First-principles data

[PBEsol] Hf3Si2 [P4/mbm]: bulk elastic modulus = 151 GPa
[r2SCAN] delta-Y₂S₃ [P2₁/m]: bulk elastic modulus = 71 GPa
[r2SCAN+rVV10] orthorhombic Cu₂HgSiSeS₃ [Pmn2₁]: bulk elastic modulus = 80 GPa
[r2SCAN+rVV10] tetragonal Cs₂UO₄ [I4/mmm]: bulk elastic modulus = 56 GPa
[r2SCAN] orthorhombic YFe [Cmcm]: bulk elastic modulus = 62 GPa
[r2SCAN] rhombohedral La₂Pd₁₅Ag₂ [R3̄m]: bulk elastic modulus = 145 GPa
[r2SCAN] trigonal LiHf₃₆Sn₁₈P₁₇ [P3̄m1]: bulk elastic modulus = 119 GPa
[r2SCAN+rVV10] orthorhombic Ba₃Pt₄Sb₄ [Immm]: bulk elastic modulus = 79 GPa
[r2SCAN] monoclinic KIn₅S₇ [P2₁/m]: bulk elastic modulus = 43 GPa
[r2SCAN] monoclinic Sc₃Te₂Se₂ [C2/m]: bulk elastic modulus = 58 GPa
[r2SCAN+U] calcite-type ScBO₃ [R3̄c]: bulk elastic modulus = 176 GPa [measured: bulk modulus = 166 GPa (synchrotron powder XRD in a diamond anvil cell at room temperature)]
[r2SCAN+rVV10] SnGe [F-43m]: bulk elastic modulus = 57 GPa